Calculated properties

[vdW-DF-cx] ScNbCo4 (F-43m): calculated electronic band gap = 0.00 eV
[PET-OMat-S (machine-learned potential)] HfBa2S4 (I4/mmm): cell volume per atom = 27.9 A^3/atom
[M05] CdI2-type HfS2, +1.2% strain applied along the [1-100] axis: calculated electronic band gap = 2.78 eV [expt.: unstrained HfS2 (P-3m1): band gap 1.7 eV]
[DFT-r2SCAN] Sn5CoLa (P4/mmm): ΔE_f = -0.24 eV/atom
[PET-OMat-S (machine-learned potential)] Al3Cu2Ti (P4/mmm): bulk modulus K = 119 GPa
[DFT-r2SCAN] WAu2S4 (I-42m): hole effective mass m_h* harmonically averaged over directions = 0.589 mₑ
[RS-DDH] ZrKPO5 (C2/c): calculated electronic band gap = 6.88 eV
[HSE12+SOC] L12 Ir3V, at 9 GPa (remark: without LO-TO splitting): ω_max(Γ) = 209 cm-1
[DFT-HSE06] Y2SiAlC (P4/mmm): cell volume per atom = 18.8 A^3/atom
[PBEsol+D3(BJ)] SnHg2GeP4 (I-4): cell volume per atom = 22.9 A^3/atom
[DFT-PBEsol] Cd2Mn2SeTe3 (P3m1) (remark: not the ground state; doubtful: the gap is so narrow that the bands may be inverted): hole effective mass m_h* harmonically averaged over directions = 0.165 mₑ
[DFT-PBEsol] Sn5SSe3Te (I4mm) (remark: without LO-TO splitting): ω_max(Γ) = 190 cm-1
[OFR2] Co2Si (Fm-3m), +2% biaxial (001) strain at constant perpendicular cell length: calculated electronic band gap = 0.00 eV [expt.: unstrained Co2Si (Pnma): band gap 0 eV (metallic, no gap)]
[r2SCAN+D3(BJ)] La2Te2S (R-3m): ρ = 5.286 g/cm³, ⟨d_NN⟩ = 3.097 Å, a = 4.486 Å, unit-cell parameter c = 30.56 Å, mean distance d_avg of the 6 nearest atoms from the La site = 3.110 Å
[AK13] ScYAl2N4 (P2/m): electron effective mass = 0.45 mₑ
[HSE06+D3(BJ)] SrH2SeS (P3m1): cell volume per atom = 21.9 A^3/atom
[DFT-PBEsol] HgBe2MgTe4 (P-42m): hole effective mass m_h* harmonically averaged over directions = 0.215 mₑ, VRH shear modulus G = 21.42 GPa, E_VRH = 55.94 GPa, Γ-point frequency of the computational cell's topmost phonon branch = 451.0 cm-1, Poisson's ratio from the Hill-averaged bulk and shear moduli = 0.306, longitudinal sound velocity v_l (polycrystalline) = 3.668 km s⁻¹
[DFT-HSE06] Ca4Ta2O9 (P63/m): a = 5.656 Å, unit-cell parameter c = 15.09 Å, ρ = 5.293 g/cm³, ⟨d_NN⟩ = 2.047 Å
[DFT (LDA)] Zn3Hg2SeTe4 (R3m) (remark: doubtful: it includes the strain energy of another functional's geometry): ΔE_f = -0.17 eV/atom
[GFN1-xTB (tight binding)] ordered Ge0.75Si0.25 (Pmma), +3% biaxial (010) strain at constant perpendicular cell length (remark: without LO-TO splitting): ω_max(Γ) = 285 cm-1
[DFT-PBEsol] CSi3 (P2/m): cell volume per atom = 13.5 A^3/atom
[DFT-r2SCAN] Al2PBi (I-42d): bulk modulus K = 65 GPa
[DFT (LDA)] rock-salt ZrN, +1.5% strain applied along the [111] axis: cell volume per atom = 11.6 A^3/atom [expt.: unstrained ZrN (Fm-3m): volume 11.99 Å³/atom (diffraction)]
[DFT-HSE06] Al2Co7 (P-3m1): N(E) within ~0.2 eV of E_F = 0.295 states/eV per atom, spin polarisation near the Fermi level = -22.87 %, highest spin moment of any atom = 2.318 μB
[HSE06+D3] C2F4 (P2_1/c), at 3 GPa: a = 4.276 Å, b-axis lattice constant = 5.767 Å, unit-cell parameter c = 6.012 Å, ρ = 2.546 g/cm³, ⟨d_NN⟩ = 1.314 Å, min. F–1NN distance = 1.315 Å
[DFT-r2SCAN] Hg2Zn3S2Te3 (R3m): cell volume per atom = 27.5 A^3/atom
[PET-OMat-S (machine-learned potential)] Y8Si5C (I-4): lowest Γ-point phonon frequency excluding acoustic modes (imaginary reported as negative) = -38.45 cm-1
[v2-sregTM] cubic perovskite MoBaO3, +1.2% (001) biaxial strain: N(E) within ~0.2 eV of E_F = 0.401 states/eV per atom
[DFT-PBEsol] HfSi2GeO8 (Cmm2): bulk modulus K = 253 GPa
[PET-OMat-S (machine-learned potential)] Li2O (Fm-3m), -1.5% (110) biaxial strain: E_strained − E_unstrained = 2.324 meV per atom, average in-plane stress (tensile positive) = -3.090 GPa
[DFT-r2SCAN] AuCuLa10 (I4/mmm): ΔE_f = -0.15 eV/atom
[r2SCAN+rVV10] Ti6RhNi (Pm-3): N(E) within ~0.2 eV of E_F = 1.199 states/eV per atom